DFT results

K₂Ga₂As₃ (P2₁/c) by LDA → theoretical energy gap 0.88 eV
Mg2LaSbO6 (R3) by LAK → hole conductivity effective mass (directional harmonic mean) 2.547 m0
Cu₂PbS₂Te (Imm2) by WC → V/N 23.3 Å³/atom
copper gallium telluride (Pm), (001) biaxial strain, ε = -1.6% by rMS-RPBEl → theoretical energy gap 0.00 eV; vs experiment: unstrained CuGaTe2 (I-42d): band gap 1.24 eV (at about 300 K)
C12H4F4Cl2Se2 (P-1) by rVV10 (remark: doubtful: the cell isn't fully relaxed) → ΔH_f -0.32 eV atom⁻¹
Al₃S₄ (C2/m) by r2SCAN → V/N 17.6 Å³/atom
SrMnNiGe2 (F222), F222 order by r2SCAN → magnetic moment per atom 0.74 μB/atom
Sc₄PtNi₂Al (R3̄m), (0001) biaxial strain, ε = -1.5% by PET-OMAD-S (machine-learned potential) → strain energy per atom 4.737 meV atom⁻¹, half-trace of the in-plane stress tensor (compression negative) -3.051 GPa
rock-salt gallium telluride, +0.5% strain applied along the [110] axis by LDA → V/N 24.4 Å³/atom; vs experiment: unstrained GaTe (C2/m): volume 29.94 Å³/atom (diffraction)
HfTiVSe₆ (P3m1) by PBEsol+DMFT → largest local d moment surviving at long times in the paramagnet 1.124 Bohr magnetons, largest unscreened (instantaneous) d-shell local moment 2.087 Bohr magnetons, quasiparticle mass enhancement factor m*/m_b 1.939
W2TiS2Se4 (P3m1), -3.6% uniaxial strain along [11-20] by rev-vdW-DF2 → V/N 20.1 Å³/atom
In2AlGaP2As2 (P2) by HSE06 → theoretical energy gap 1.60 eV
C8H8Br4 (P21/c) by rVV10 → V/N 13.0 Å³/atom; vs experiment: volume 13.40 Å³/atom (173 K, diffraction)
Ca₃Ag₂Al (P4/mmm) by rMS-RPBEl → V/N 26.6 Å³/atom
AuAsSe (P2₁/m), at 3 gigapascals by r2SCAN → theoretical energy gap 0.00 eV
Sr2La2CoW2O12 (R-3m) by SOGGA (remark: doubtful: it includes the strain energy of another functional's geometry) → ΔH_f -2.64 eV atom⁻¹
CaPbSeS (P4mm) by PBEsol → V/N 25.7 Å³/atom
orthorhombic TiNiSi by r2SCAN → longest Ti bond length in the first coordination shell 2.885 Å
MgZn₅S₄Se₂ (P3m1), at 2 gigapascals by PET-OMat-S (machine-learned potential) → V/N 21.1 Å³/atom
MnFeCo3Ni3 (Cccm) by r2SCAN → cell length a 6.890 Å, unit cell dimension b 7.224 Å, c-axis lattice parameter 7.187 Å, density ρ 8.609 g/cc, mean nearest-neighbour (NN) spacing 2.476 Å, min. Fe–1NN distance 2.487 Å
Mn₂Fe₃Ga₄ (P3̄m1), at 12 gigapascals by PBEsol → magnetic moment per atom 0.78 μB/atom
MgTe (F-43m), at 1.5 GPa by GLLB-SC → hole conductivity effective mass (directional harmonic mean) 0.495 m0
Au₂N₄TeSe (P1) by rev-vdW-DF2 → theoretical energy gap 1.01 eV
LaAu₆Si₂ (P4/mmm), (001) biaxial strain, ε = -1.6% by r2SCAN (remark: doubtful) → strain energy per atom 0.854 meV atom⁻¹
Ti₂TaCu₆ (P6/mmm) by PET-MAD-S 1.6 (machine-learned potential) → stiffness matrix element C44 23.48 GPa, ν_H 0.347, longitudinal sound velocity v_l (polycrystalline) 4.676 km/s, S-wave velocity of the polycrystalline material 2.262 km/s, elastic-constant Debye temperature T_D 319.6 K
SrPbHf₂O₆ (P4/mmm) by SevenNet-0 (machine-learned potential) → ΔH_f -2.99 eV atom⁻¹
NaLi₂WO₄ (I4̄2m) by r2SCAN+rVV10 → DOS within ~0.2 eV of E_F 0.526 states/eV per atom
AgMnAuAsTe₄ (I4̄) by BEEF-vdW → ΔH_f -0.02 eV atom⁻¹
Sr2PdH4 (I4/mmm) by SOGGA11 (remark: without LO-TO splitting) → top zone-centre optical mode 1685 cm⁻¹
Ti₂ZrSe₂Te₄ (P3m1), biaxially strained by +1.6% in the (0001) plane, cell otherwise fixed by r2SCAN+SOC → theoretical energy gap 0.00 eV
MgSc₂Fe (P4/mmm), (001) biaxial strain, ε = -1% by HSE12 → strain energy per atom 2.194 meV atom⁻¹, half-trace of the in-plane stress tensor (compression negative) -1.775 GPa
α-Bi₂SeO₅ (Aem2) by r2SCAN+D3(BJ) → cell length a 11.36 Å, unit cell dimension b 16.27 Å, c-axis lattice parameter 5.480 Å, density ρ 7.567 g/cc, mean nearest-neighbour (NN) spacing 1.928 Å; vs experiment: a = 11.425, b = 16.244, c = 5.487 Å (293 K, diffraction, on the paper's own axes)